Calculated properties

Compound	Space group	System	Functional	Calculated bandgap energy [eV]	measured
MgCd2Zn4O7	Cm, #8	-1% isotropic strain within the (001) plane	PBE0	2.98	-
reidite (ZrSiO4)	I41/a	at 10 GPa	SCAN+rVV10	4.91	ZrSiO4 (amorphous) at ambient pressure: band gap 6.0 eV
Li2AgIrCl6	P-3m1, #164	-	DFT (LDA)	1.70	-
MgTlBiCl6	P312	-2.4% biaxial strain in the (11-20) plane	N12	3.67	-
rock-salt BaO	Fm-3m	at 0.5 GPa	PBEsol+SOC	1.87	BaO (Fm-3m) at ambient pressure: band gap 4.2 eV (single crystal)
Sc2ZrAg3	P4/mmm, #123	-	DFT (LDA)	0.00	-
Mg2CdHgSe4	Pm	-	DFT-HSE06	1.75	-
Ag3Al5	Amm2	-	DFT (LDA)	0.00	-
NbVAl2	I4/mmm, #139	-	OFR2	0.00	-
Ru2CuAl9	P-3m1	-	DFT (LDA)	0.00	-
K3Lu3Se4S2	C2/m, #12	-	optB88-vdW	2.13	-
NaRhSSe	R3m, #160	-	DSH	1.94	-
TiPtNiZn	F222, #22	-	DFT-r2SCAN	0.00	-
ordered Rb0.5K0.5CdAs	P-3m1, #164	-	HSE12	0.73	-
ordered CsNa1.5Li0.5As	Pm, #6	-	DFT-HSE06	0.85	-
CsLiGeF6	P312	+3% biaxial strain in the (0001) plane, other dimensions held	DFT-HSE06	8.37	-
CsNaPH	P3m1, #156	at 2 gigapascals	DD-r²SCANH	2.97	-
SeO2 (selenious anhydride)	Ama2, #40	-	WC	3.43	-
Pb5SSe3Te	R3m	-	PBE0-1/3	1.72	-
ordered Cd2Sn0.5Si0.5O4	P2/m, #10	-	DFT (LDA)	0.67	-
KCdAs	P4/nmm, #129	-	TPSSh	0.90	-
Ba3InO4F	I4/mcm, #140	-	SCAN	3.74	-
MgHgBe2Te4	P3m1	-	DFT-HSE06	1.58	-
CaTe	Pm-3m	-	DFT-HSE06	0.40	CaTe (Fm-3m): optical gap 4.1 eV
Si2CN4	Aea2, #41	-1% isotropic strain within the (001) plane	DFT-r2SCAN	4.97	-
ordered Sc0.375In0.375Al0.25N	P2/m, #10	[010] axis strained uniaxially by -3%	CAM-B3LYP	6.01	-
Y2PtAl	Amm2, #38	-	AM05	0.00	-
Ca2Ir3Si	R-3m, #166	-	DFT-HSE06	0.00	-
Cs4TlBr5	I4, #79	-	DFT-HSE06	4.85	-
LaAuSe2	C2/m, #12	-	DFT-HSE06	1.89	-
rock-salt zinc monoxide	-	-	GW (G₀W₀@HSE06)	3.21	ZnO (wurtzite, P63mc): band gap 3.2 eV
ordered Sr0.75Ca0.25Cl2	Pm-3m, #221	-	DFT-HSE06	6.28	-